Formula & Space group & Case & Method & Remark & Result & expt. \\
\hline
NbVS$_{4}$ & I-4m2 & - & PET-OMat-S (machine-learned potential) & - & mean atomic volume 19.0 Å³/atom & - \\
Pb$_{2}$K & Fd-3m & - & DFT-PBEsol & - & mean atomic volume 35.1 Å³/atom & Pb2K (P63/mmc): volume = 34.44 Å³/atom (diffraction) \\
Nb$_{3}$Ta$_{2}$C$_{2}$N$_{3}$ & Amm2 & - & DFT-PBE & - & lattice parameter along the a axis 2.876 Å; b lattice parameter 2.999 Å; unit-cell edge length c 25.91 Å; density 10.50 g/cm^3; avg. NN distance r$_{NN}$ 2.238 Å & - \\
β-tin Ge & I4$_{1}$/amd & - & DFT-PBEsol & - & frequency of the lowest Γ-point optical mode (negative values denote imaginary frequencies) 72.88 1/cm & - \\
GeSi$_{2}$O$_{6}$ & C222 & (100)-plane biaxial strain: +2.4% & DFT-PBEsol & - & lattice parameter along the a axis 5.023 Å; b lattice parameter 9.266 Å; unit-cell edge length c 5.805 Å; density 2.763 g/cm^3; avg. NN distance r$_{NN}$ 1.638 Å; shortest bond length from Ge to its first coordination sphere 1.741 Å & - \\
Mo$_{9}$PtNiCu & P4mm, no. 99 & +2.4% biaxial strain parallel to (001) & DFT-PBEsol & - & lattice parameter along the a axis 3.968 Å; unit-cell edge length c 11.17 Å; density 11.16 g/cm^3; avg. NN distance r$_{NN}$ 2.702 Å; shortest bond length from Cu to its first coordination sphere 2.701 Å; first-shell Cu bond distance (max.) 2.805 Å & - \\
SnTa$_{3}$ & P6$_{3}$/mmc & - & PET-OMAD-S (machine-learned potential) & - & mean atomic volume 18.4 Å³/atom & SnTa3 (Pm-3n): volume = 18.36 Å³/atom (diffraction) \\
InLa$_{2}$ & P6$_{3}$/mmc & - & DFT-PBEsol & - & ΔE$_{f}$ -0.38 eV/atom & - \\
Cu$_{3}$AgO$_{2}$ & R-3m & at 8 gigapascals & DFT-PBE & - & mean atomic volume 13.5 Å³/atom & - \\
Al$_{2}$ZnS$_{4}$ & I-4 & - & DFT-r2SCAN & - & mean atomic volume 20.8 Å³/atom & Al2ZnS4 (Fd-3m): volume = 17.88 Å³/atom (diffraction) \\
GeSi$_{4}$C$_{5}$ & Cm & (100)-plane biaxial strain: +1.5% & PET-OMat-S (machine-learned potential) & - & total energy per atom referenced to zero strain 5.090 meV per atom; average in-plane normal stress (+ tensile, − compressive) 4.905 GPa & - \\
NbAs & P63/mmc & - & DFT-PBE & - & elastic modulus C$_{13}$ 131.6 GPa; elastic modulus C$_{33}$ 313.7 GPa; elastic modulus C$_{44}$ 179.0 GPa; Voigt-Reuss-Hill Poisson ratio ν$_{VRH}$ 0.255; polycrystalline longitudinal sound velocity 5.942 km/s; v$_{t}$ (polycrystal) 3.407 km/s & - \\
BaSnTe2 & R-3m & on the lattice of BaHgTe2 & HSE06@PBE & - & theoretical E$_{gap}$ 1.58 eV & - \\
ZrSrO$_{3}$ & Imma & - & DFT (LDA) & doubtful: it includes the strain energy of another functional's geometry & E − E(Cmcm) -2.98 meV per atom & - \\
NiMn$_{3}$N & P4/mmm & - & DFT-r2SCAN & - & mean density of states in a window of roughly ±0.2 eV centred on E$_{F}$ 0.699 states/eV per atom; spin polarization around the Fermi energy -37.43 %; largest single-site spin moment (m$_{max}$) 3.311 Bohr magnetons & - \\
ScGaN2 & R-3m & - & optB88-vdW & - & mean atomic volume 10.7 Å³/atom & - \\
In$_{8}$Se$_{5}$S$_{3}$ & Cm & - & PET-OMat-S+D3(BJ) (machine-learned potential) & - & bulk modulus 28 GPa & - \\
trigonal Se & - & - & r2SCAN+D3(BJ) & - & mean atomic volume 27.0 Å³/atom & volume = 27.26 Å³/atom (diffraction) \\
Mo7CrN8 & Cm & -1% biaxial strain in the (001) plane & DFT-r2SCAN & - & mean density of states in a window of roughly ±0.4 eV centred on E$_{F}$ 0.414 states/eV per atom & - \\
Ca2FeH6 & Fm-3m & - & MACE-MPA-0 (machine-learned potential) & - & frequency of the lowest Γ-point optical mode (negative values denote imaginary frequencies) 196.7 1/cm & - \\
MoN & P6$_{3}$mc & - & DFT-PBE & - & mean atomic volume 11.9 Å³/atom & - \\
WVO$_{5}$ & I4mm & - & DFT-PBEsol & - & density 4.553 g/cm^3; avg. NN distance r$_{NN}$ 1.811 Å; lattice parameter along the a axis 5.074 Å; unit-cell edge length c 8.918 Å; ⟨d$_{NN}$⟩ (V site, 5-fold coordination) 1.816 Å & - \\
Ir$_{5}$La & P6/mmm & in the unit cell of LaCu$_{5}$ & vdW-DF-C09 & - & mean density of states in a window of roughly ±0.2 eV centred on E$_{F}$ 1.059 states/eV per atom & - \\
PbSi$_{7}$C$_{8}$ & P3m1 & at 8 gigapascals & GFN1-xTB (tight binding) & - & theoretical smallest direct gap 2.365 eV & - \\
TiSiC2 & P3m1 & -1% biaxial strain in the (0001) plane & DFT-PBE & - & total energy per atom referenced to zero strain 2.370 meV per atom; average in-plane normal stress (+ tensile, − compressive) -3.225 GPa & - \\
SnGeSi$_{12}$ & R3m & - & DFT-PBEsol & - & lattice parameter along the a axis 3.902 Å; unit-cell edge length c 67.19 Å; density 2.971 g/cm^3; avg. NN distance r$_{NN}$ 2.368 Å; shortest bond length from Sn to its first coordination sphere 2.500 Å; first-shell Sn bond distance (max.) 2.584 Å & - \\
γ-MoC & P-6m2 & -0.5% uniaxial strain along [0001] & DFT-PBE & - & lattice parameter along the a axis 2.920 Å; unit-cell edge length c 2.813 Å; density 8.631 g/cm^3; avg. NN distance r$_{NN}$ 2.196 Å; shortest bond length from C to its first coordination sphere 2.196 Å; first-shell C bond distance (max.) 2.196 Å & unstrained MoC (simple hexagonal, P-6m2): a = 2.904, c = 2.815 Å; unstrained MoC (γ, hexagonal, P-6m2): density = 8.7 g/cm³ \\
Al$_{5}$Co & P4/mmm & - & DFT-PBE & - & density 3.616 g/cm^3; avg. NN distance r$_{NN}$ 2.639 Å; lattice parameter along the a axis 2.802 Å; unit-cell edge length c 11.34 Å; ⟨d$_{NN}$⟩ (Co site, 12-fold coordination) 2.585 Å & - \\
PVS$_{2}$Se$_{2}$ & P3m1 & - & PBE+D3(BJ) & - & ΔE$_{f}$ -0.32 eV/atom & - \\
SnO2 & P3121 & - & PBE+D3 & - & theoretical smallest direct gap 1.833 eV & SnO2 (rutile, P42/mnm): band gap = 3.8 eV (powder, UV-vis-NIR diffuse reflectance) \\
In$_{3}$Pd$_{5}$ & Pbam & - & PW91 & doubtful: it includes the strain energy of another functional's geometry & ΔE$_{f}$ -0.50 eV/atom & - \\
TiZrBa$_{2}$O$_{6}$ & P4/mmm & - & GLLB-SC & - & theoretical E$_{gap}$ 3.73 eV & TiZrBa2O6 (alloy, Pm-3m): band gap = 3.3 eV (diffuse reflectance) \\